Al4BiAsSb2 (space group R3m)
functional: PBEsol
single-crystal elastic constant C44: 25.21 GPa
νH: 0.277
aggregate compressional wave velocity VP: 4.412 km/s
transverse elastic wave velocity in the polycrystal: 2.450 km/s
ΘD (elastic): 266.9 K

Cs2Pd2PtSe4 (space group Fmmm)
functional: HSE06
calculated minimum direct energy gap: 2.105 eV

Ta2VCN2 (space group Pm)
functional: HSE03+SOC
DOS within ~0.2 eV of EF: 0.217 states/eV per atom

CaLaTi2O6 (space group R32)
functional: r2SCAN
lattice parameter along the a axis: 5.518 angstrom
unit-cell parameter c: 13.37 angstrom
mass density: 5.238 g/cc
avg. NN distance rNN: 2.062 angstrom

Sc6CuAuIn4 (space group I4/mmm), -3% biaxial strain parallel to (001)
functional: HSE06
calculated energy band gap: 0.00 eV

β-Sn (space group I41/amd), -0.8% biaxial strain in the (100) plane
functional: GFN1-xTB (tight binding)
remark: doubtful
average volume per atom: 22.9 Å^3/atom
experiment: unstrained Sn (I41/amd): volume 27.05 Å³/atom (diffraction)

Zr3Ti3Ge2P (space group P-62m)
functional: HISS
average volume per atom: 17.2 Å^3/atom

CaSnPbTe3 (space group Imm2)
functional: PBEsol
min. optical phonon freq. at Γ (imag. as negative): 40.65 1/cm

NiNbVO6 (space group P1)
functional: SevenNet-l3i5 (machine-learned potential)
remark: doubtful
VRH shear modulus G: 38.61 GPa
VRH Young's modulus: 101.7 GPa
νH: 0.317
aggregate compressional wave velocity VP: 5.623 km/s
transverse elastic wave velocity in the polycrystal: 2.913 km/s
ΘD (elastic): 422.8 K

Ca4ZnHg3As4 (space group P1)
functional: PBEsol
average volume per atom: 24.2 Å^3/atom

CoAuCu (space group P3m1)
functional: r2SCAN+rVV10
DOS within ~0.2 eV of EF: 0.663 states/eV per atom
mean carrier speed at the Fermi energy: 4.503 10⁵ m/s
spin polarization near EF: -59.27 %
largest local magnetic moment (spin contribution): 2.048 μ_B

GeSe2 (space group P63mc)
functional: HSE06
remark: doubtful
calculated minimum direct energy gap: 0.716 eV
experiment: GeSe2 (P21/c): band gap 2.5 eV (crystalline)

Cs2MgPbSe4 (space group I-42m)
functional: LDA+SOC
remark: doubtful
effective mass of electrons: 0.75 m_0

In4Ga3AlAs8 (space group P-4m2)
functional: PBEsol
compression modulus: 61 GPa

WRh2Al (space group P4/mmm)
functional: r2SCAN
formation energy per atom: -0.65 eV/atom

Sc4N3 (space group Pm-3m)
functional: SCAN+rVV10
formation energy per atom: -1.89 eV/atom

TaCu2In (space group Fm-3m), +1% biaxial strain parallel to (110)
functional: HSE06
remark: without LO-TO splitting
top zone-centre optical mode: 184 1/cm

MnGaSi (space group I4/mmm), -2% biaxial strain parallel to (001)
functional: HISS
calculated energy band gap: 0.00 eV

V2CO (space group R3m)
functional: PBEsol
orientation-averaged ρλ product: 7.579 10⁻¹⁶ Ω m²
basal-plane ρλ: 6.657 10⁻¹⁶ Ω m²
ρλ figure of merit for c-axis transport: 10.48 10⁻¹⁶ Ω m²
νH: 0.289
aggregate compressional wave velocity VP: 8.016 km/s
transverse elastic wave velocity in the polycrystal: 4.364 km/s

TaReS3Se (space group P3m1)
functional: r2SCAN+D3(BJ)
mass density: 7.788 g/cc
avg. NN distance rNN: 2.443 angstrom
lattice parameter along the a axis: 3.318 angstrom
unit-cell parameter c: 12.12 angstrom
avg. NN distance at the Re site (6 neighbors): 2.395 angstrom

Mg2CuGaSe4 (space group I-42m), ε_[110] = +2.4%, uniaxial
functional: r2SCAN
average volume per atom: 24.2 Å^3/atom

ZrNbGe2Sb2 (space group P4mm), -1% biaxial strain in the (001) plane
functional: rev-vdW-DF2
average volume per atom: 20.4 Å^3/atom

CuInTe2 (space group I-42d)
functional: Hartree-Fock
calculated minimum direct energy gap: 6.717 eV
experiment: band gap 1.0 eV

W3Ni2 (space group C2/m)
functional: r2SCAN
DOS within ~0.2 eV of EF: 0.490 states/eV per atom
VRH shear modulus G: 113.4 GPa
VRH Young's modulus: 300.5 GPa
νH: 0.325
aggregate compressional wave velocity VP: 5.188 km/s
transverse elastic wave velocity in the polycrystal: 2.643 km/s